Simulation summary

3R-CuAlO2; DFT (PBEsol) (remark: doubtful); directionally averaged hole effective mass (harmonic mean): 2.265 mₑ [lab value: hole mass = 0.9 m_e (delafossite 3R, single crystal, in the basal plane, 300 K, ARPES)]
SbSBr (No. 62), +2.4% biaxial strain in the (100) plane; r²SCAN+D3(BJ); directionally averaged hole effective mass (harmonic mean): 0.820 mₑ
NiPS3 (No. 12), +2.25% shear strain between [100] and [010]; DFT-LDA (remark: doubtful: the gap is so narrow that the bands may be inverted); directionally averaged hole effective mass (harmonic mean): 0.677 mₑ
K2TaSbO6 (No. 123), +2% uniaxial strain along [110]; DFT (PBEsol) (remark: doubtful); directionally averaged hole effective mass (harmonic mean): 1.196 mₑ
InSe, atomically thin sheet, +2% uniaxial strain along a shortest lattice vector; LDA (VWN); directionally averaged hole effective mass (harmonic mean): 0.672 mₑ
MnWO4 (No. 13), +4.5% biaxial strain in the (100) plane; r²SCAN+rVV10; directionally averaged hole effective mass (harmonic mean): 1.107 mₑ; largest local spin magnetic moment μ_spin: 4.477 Bohr magnetons [lab value: MnWO4 (P2/c): ordered moment = 4.6 μB (for Mn, at a low temperature, by neutron powder diffraction, on a polycrystal)]
Au3TaS2Te2 (No. 35); r2SCAN meta-GGA; directionally averaged hole effective mass (harmonic mean): 0.355 mₑ
BaPbZr2O6 (P4/mmm), -1% biaxial strain in the (001) plane; DFT (PBE) (remark: doubtful); directionally averaged hole effective mass (harmonic mean): 1.571 mₑ
Mg3SSeTe (No. 156), at 1 GPa; DFT (PBE); directionally averaged hole effective mass (harmonic mean): 0.467 mₑ
Zn6SSe3Te2 (No. 156), at 3 GPa; GLLB-SC; directionally averaged hole effective mass (harmonic mean): 0.280 mₑ
ordered Sc2Ga0.5Al0.5As3 (No. 156); DFT (PBEsol); directionally averaged hole effective mass (harmonic mean): 0.257 mₑ
Y2GeSiO7 (Cm), +1.5% uniaxial strain along [001]; DFT-LDA (remark: doubtful); directionally averaged hole effective mass (harmonic mean): 3.015 mₑ
Mg5Se2Te3 (C2/m); DFT (PBE) (remark: doubtful); directionally averaged hole effective mass (harmonic mean): 0.323 mₑ
InSc2AlO6 (R3), +1% biaxial strain in the (0001) plane; DFT (PBE); directionally averaged hole effective mass (harmonic mean): 1.429 mₑ
TiO2(B) (C2/m); AM05; directionally averaged hole effective mass (harmonic mean): 3.735 mₑ [lab value: TiO2 (anatase, I41/amd): hole mass = 0.8 m_e]
Ca2In2O5 (Ima2), +1% biaxial strain in the (001) plane; r2SCAN meta-GGA (remark: doubtful); directionally averaged hole effective mass (harmonic mean): 0.909 mₑ